First-principles data

Compound; Space group; Case; Functional; Remark; Result; experimental value
Fe2MgBa3O9; P-3m1; neutral point defect V_Ba (site 2 of 2), 30-atom host supercell; PBEsol; doubtful: the moment doesn't fit the electron count, so bands are partly filled on this k-mesh; "net spin magnetization integrated over the cell 0.814 μ_B; highest spin moment of any atom 2.094 μ_B"; -
FeLiAs2O7; C2; point defect Bi_As, site fraction 1/6; PBEsol+SOC; -; "net spin magnetization integrated over the cell 14.98 μ_B; highest spin moment of any atom 3.960 μ_B; maximum absolute site-resolved orbital moment m_orb 0.019 μ_B"; -
Bi2Sr2O5; Pnma; point defect Cd_Bi (site 2 of 2), site fraction 1/8; r²SCAN+D3(BJ)-ATM; -; "net spin magnetization integrated over the cell 0.976 μ_B; highest spin moment of any atom 0.359 μ_B"; -
AlHg2AgTe4; I-42m; point defect Au_Hg, site fraction 1/8; LDA; doubtful; "net spin magnetization integrated over the cell 0.019 μ_B; highest spin moment of any atom 0.003 μ_B"; -
ordered In0.25Al0.75P; P-4m2; neutral point defect V_In, 64-atom host supercell; r²SCAN+D3(BJ)-ATM; -; "net spin magnetization integrated over the cell 1.001 μ_B; highest spin moment of any atom 0.132 μ_B"; -
AgP2BiS6; P-1; point defect Zr_Bi, site fraction 1/4; r²SCAN+D3(BJ); -; "net spin magnetization integrated over the cell 1 μ_B; highest spin moment of any atom 0.517 μ_B"; -
Li2MnTeO6; R3; Nb substituting for Te, 1 in 4; r²SCAN+rVV10; -; "net spin magnetization integrated over the cell 11 μ_B; highest spin moment of any atom 2.599 μ_B"; -
GaPd14Cr; P4/mmm; neutral point defect B_i, 32-atom host supercell; PBEsol; doubtful; net spin magnetization integrated over the cell 5.305 μ_B; -
GaNaGeO4; I-4; neutral point defect V_Ge, 35-atom host supercell; r2SCAN; -; "net spin magnetization integrated over the cell 4 μ_B; highest spin moment of any atom 0.847 μ_B"; -
tavorite FeSO4F; C2/c; point defect Sn_Fe, site fraction 1/4; r2SCAN; not the ground state; "net spin magnetization integrated over the cell 14 μ_B; highest spin moment of any atom 3.994 μ_B"; -
TiSi3O8; C2; neutral Si vacancy (site 1 of 2), 24-atom cell; Hartree-Fock; -; "net spin magnetization integrated over the cell 2 μ_B; highest spin moment of any atom 0.788 μ_B"; -
BaAl2O4; P6322; As substituting for O (5-fold site), 1 in 24; r²SCAN+D3(BJ)-ATM; -; "net spin magnetization integrated over the cell 1 μ_B; highest spin moment of any atom 0.386 μ_B"; -
ordered Sn0.5GeSi1.5N4; Imm2; neutral point defect V_N (next to 2 Ge and 2 Si), 28-atom host supercell; LDA; doubtful; "net spin magnetization integrated over the cell 0.361 μ_B; highest spin moment of any atom 0.142 μ_B"; -
MnCoGe; P63/mmc; -; PBEsol; -; "net spin magnetization integrated over the cell 34.29 μ_B; highest spin moment of any atom 2.496 μ_B"; ordered moment = 2.4 μB (hexagonal Ni2In-type, for Mn, NMR)
YHSe2; -; neutral point defect V_Se (4-fold site) in a sheet, 32-atom host supercell; LDA; -; "net spin magnetization integrated over the cell 0.000 μ_B; highest spin moment of any atom 0.000 μ_B"; -
CsYIn2Cl6; R3; neutral In vacancy (site 1 of 2), 30-atom cell; PBEsol; doubtful: the moment doesn't fit the electron count, so bands are partly filled on this k-mesh; "net spin magnetization integrated over the cell 0.778 μ_B; highest spin moment of any atom 0.283 μ_B"; -
yttrium(III) selenide (Y2Se3); C2/m; neutral point defect V_Y (site 3 of 3), 30-atom host supercell; LDA; -; "net spin magnetization integrated over the cell 1 μ_B; highest spin moment of any atom 0.547 μ_B"; -
TiWHf2O8; C2; point defect S_O (next to 2 Hf and 1 W), site fraction 1/24; rMS-RPBEl; -; net spin magnetization integrated over the cell 5.825 μ_B; -
RaB2PbO6; R-3; neutral F interstitial, 30-atom cell; PBEsol; -; "net spin magnetization integrated over the cell 1 μ_B; highest spin moment of any atom 0.078 μ_B"; -
CaKAs; P4/nmm; neutral point defect V_K, 24-atom host supercell; TASK; -; "net spin magnetization integrated over the cell 1 μ_B; highest spin moment of any atom 0.220 μ_B"; -
MgZrTiO5; Cmc21; Nb substituting for Ti, 1 in 6; r²SCAN+D3(BJ)-ATM; doubtful; net spin magnetization integrated over the cell 1 μ_B; -
RhTeBr; -; point defect O_Br in a sheet, site fraction 1/12; r²SCAN+D3(BJ); -; "net spin magnetization integrated over the cell 1 μ_B; highest spin moment of any atom 0.465 μ_B"; -
Ga4Al4Te3Se5; P3m1; Sb substituting for Se (site 2 of 5), 1 in 20; MS0; -; "net spin magnetization integrated over the cell 0.999 μ_B; highest spin moment of any atom 0.165 μ_B"; -
HfTi3O8; Cm; Sb substituting for Ti (site 2 of 3), 1 in 9; SCAN+rVV10; -; "net spin magnetization integrated over the cell 0.926 μ_B; highest spin moment of any atom 0.140 μ_B"; -
InAuBa2O4; P4/mmm; neutral point defect V_Au, 32-atom host supercell; r2SCAN; doubtful: the moment doesn't fit the electron count, so bands are partly filled on this k-mesh; "net spin magnetization integrated over the cell 0.778 μ_B; highest spin moment of any atom 0.165 μ_B"; -
geikielite (magnesium titanate); -; point defect Te_Mg, site fraction 1/8; r2SCAN; -; "net spin magnetization integrated over the cell 2 μ_B; highest spin moment of any atom 0.334 μ_B"; -
SnCaNa2Br6; R3; point defect Hg_Na (site 2 of 2), site fraction 1/6; HLE16; -; "net spin magnetization integrated over the cell 1.008 μ_B; highest spin moment of any atom 0.477 μ_B"; -
magnesium pyrosulfate (MgS2O7); P-1; point defect Au_Mg (site 1 of 2), site fraction 1/4; r²SCAN+D3(BJ); -; "net spin magnetization integrated over the cell 1 μ_B; highest spin moment of any atom 0.610 μ_B"; -
Sr2OsH6; Fm-3m; neutral Sr vacancy, 72-atom cell; r²SCAN+D3(BJ); -; "net spin magnetization integrated over the cell 2 μ_B; highest spin moment of any atom 0.238 μ_B"; -
NiBa3O4; R-3c; point defect N_O (next to 6 Ba), site fraction 1/16; PBEsol; -; "net spin magnetization integrated over the cell 9 μ_B; highest spin moment of any atom 1.249 μ_B"; -
rock-salt PbSe; Fm-3m; Ta substituting for Pb, 1 in 16; r2SCAN; doubtful: the moment doesn't fit the electron count, so bands are partly filled on this k-mesh; "net spin magnetization integrated over the cell 2.794 μ_B; highest spin moment of any atom 1.446 μ_B"; -
V2CaO5; Pmmn; point defect Ir_V, site fraction 1/8; LDA; -; "net spin magnetization integrated over the cell 0.042 μ_B; highest spin moment of any atom 0.896 μ_B"; -